First-principles data

Q: What does HSE06 give for FeAlGe in I4mm?
A: The Hill-averaged Poisson ratio is 0.244, the longitudinal sound velocity v<sub>l</sub> (polycrystalline) is 6.218 km s⁻¹, the v<sub>t</sub> (polycrystal) is 3.616 km s⁻¹ and the Debye temperature from elastic constants is 507.7 K.

Task: estimate the PBEsol result for BaCr<sub>2</sub>O<sub>5</sub> in Pmmn (+3% strain applied along the [001] axis).
Answer: total energy per atom referenced to zero strain 1.485 meV atom⁻¹ and σ (uniaxial, tension positive) 1.192 GPa

Q: What does PET-OMat-S (machine-learned potential) give for ScCu<sub>2</sub>Al<sub>3</sub> in P6/mmm?
A: The formation energy per atom is -0.33 eV atom⁻¹.

Task: estimate the r2SCAN+rVV10 result for NiAgCu6 in P2/m (at 7.5 GPa).
Answer: calculated bandgap 0.00 eV

Task: estimate the PET-OMat-S (machine-learned potential) result for Sr<sub>2</sub>FeIr<sub>4</sub>Ge<sub>3</sub> in P-4m2 (+0.75% strain applied along the [110] axis).
Answer: total energy per atom referenced to zero strain 0.407 meV atom⁻¹ and σ (uniaxial, tension positive) 0.909 GPa

Task: estimate the PBEsol result for Li2ZnBr2I2 in P1.
Answer: incompressibility 13 GPa

Task: estimate the PBEsol result for NiAg in Pmma.
Answer: mean atomic volume 13.5 Å³ per atom

Q: What does LDA give for HgSe (mercury(II) selenide) in I4/mmm?
A: The mean atomic volume is 22.4 Å³ per atom.
Experiment gives HgSe (F-43m) a volume of 28.07 Å³/atom (diffraction).

Task: estimate the PET-OMat-S (machine-learned potential) result for PdSe (palladium monoselenide) in P6<sub>3</sub>/mmc (remark: doubtful: it includes the strain energy of another functional's geometry).
Answer: formation energy per atom -0.26 eV atom⁻¹

Task: estimate the M06-SX result for Ta<sub>2</sub>Ir in I4/mmm.
Answer: DOS within ~0.2 eV of E<sub>F</sub> 0.628 states/eV per atom and average electron speed at the Fermi level 5.695 10⁵ m/s

Task: estimate the PBEsol result for Al<sub>3</sub>PAs<sub>2</sub> in P-3m1 (remark: doubtful).
Answer: DOS within ~0.2 eV of E<sub>F</sub> 0.362 states/eV per atom

Q: What does B3PW91 give for BaSrIn<sub>2</sub>P<sub>2</sub> in P-3m1?
A: The mean atomic volume is 29.5 Å³ per atom.

Q: What does r²SCAN give for HfTi<sub>4</sub>N in C2/c (+3.6% (010) biaxial strain)?
A: The DOS within ~0.4 eV of E<sub>F</sub> is 0.874 states/eV per atom, the total energy per atom referenced to zero strain is 26.67 meV atom⁻¹ and the ⟨σ<sub>∥</sub>⟩ (tension positive) is 7.224 GPa.

Q: What does GAM give for delafossite silver indium oxide?
A: The mean atomic volume is 15.9 Å³ per atom.
Experiment gives it a volume of 14.63 Å³/atom (diffraction).

Q: What does mBEEF give for Ir<sub>2</sub>Ge<sub>3</sub> in C2/c (remark: doubtful: it includes the strain energy of another functional's geometry)?
A: The formation energy per atom is -0.31 eV atom⁻¹.

Task: estimate the r²SCAN result for Ge<sub>3</sub>Si<sub>4</sub>C<sub>3</sub> in Cm.
Answer: a 18.37 Å, lattice parameter b 3.350 Å, unit-cell edge length c 4.806 Å, mass density 4.258 g cm⁻³, mean nearest-neighbour distance 2.014 Å and angle between the a and c axes of the conventional cell 105.0 degrees

Q: What does B3PW91 give for CsCu<sub>2</sub>P in I4<sub>1</sub>/amd (external pressure of 2 GPa)?
A: The calculated bandgap is 1.98 eV.

Q: What does HSE06 give for YTaN<sub>2</sub>O in Pmc2<sub>1</sub> (external pressure of 5 GPa)?
A: The calculated smallest direct gap is 3.789 eV and the reciprocal of the direction-averaged inverse hole effective mass is 1.091 m_0.
Measurements on YTaN2O (alloy, Pnma) at ambient pressure find a band gap of 2.1 eV (diffuse reflectance).

Task: estimate the PET-OMAD-S (machine-learned potential) result for ZrAuSn in P-6m2.
Answer: mean atomic volume 20.1 Å³ per atom

Task: estimate the SCAN+rVV10 result for Ca<sub>2</sub>ScNbO<sub>6</sub> in Fm-3m.
Answer: calculated bandgap 3.29 eV

Task: estimate the r²SCAN result for CuInSi2O6 in R3 (+0.5% biaxial strain in the (0001) plane).
Answer: conduction-band effective mass 0.37 m_0

Q: What does HSE06 give for ZrTi<sub>2</sub>Pd<sub>5</sub> in P4/mmm (remark: doubtful: it includes the strain energy of another functional's geometry)?
A: The E − E(Imm2 ordering) is -5.038 meV atom⁻¹.

Task: estimate the r²SCAN result for Mo<sub>2</sub>ZrTiSi<sub>4</sub> in Pm.
Answer: ⟨d⟩ from the Mo site to its 7 NNs 2.624 Å

Task: estimate the PBEsol result for Na2MnSnO4 in P2/m (spins alternating (001) planes).
Answer: mean atomic volume 11.9 Å³ per atom